Task: estimate the r²SCAN result for NaBiS$_{2}$ (Fd$\bar{3}$m).
Answer: bulk modulus B 47 GPa

Task: estimate the r²SCAN result for AlHfSbO$_{6}$ (P4$_{2}$nm).
Answer: E$_{ST}$ (hole) 0.34 eV and energy of the self-trapped hole level above the valence band maximum 1.58 eV

Q: What does r²SCAN give for a (140)-oriented surface of Hf$_{8}$N (Pnnm)?
A: The specific surface energy is 2.07 J/m².

Q: What does HSE give for Li25Zr12CN23 (Cm)?
A: The calculated band gap is 2.44 eV.

Q: What does RPBE give for the (001) surface of Ca8Ni3Au5 (Cmm2)?
A: The RPBE adsorption energy of OH is -1.35 eV.

Task: estimate the r²SCAN result for a (100)-oriented surface of ThMo$_{2}$O$_{8}$ (P2$_{1}$2$_{1}$2$_{1}$).
Answer: specific surface energy 0.58 J/m²

Task: estimate the DD-r2SCANH with spin-orbit coupling result for double perovskite Sr$_{2}$InTaO$_{6}$.
Answer: calculated band gap 6.92 eV
When it is measured, the band gap is 3.84 eV (powder, diffuse reflectance).

Task: estimate the a learned potential (on structures that it relaxed and DFT didn't) result for Al$_{2}$V$_{4}$O$_{9}$ (P$\bar{3}$c1) (ion: Cu, by: interstitial, directions: 1).
Answer: MLIP migration barrier of interstitial Cu along the lowest-energy path 2.00 eV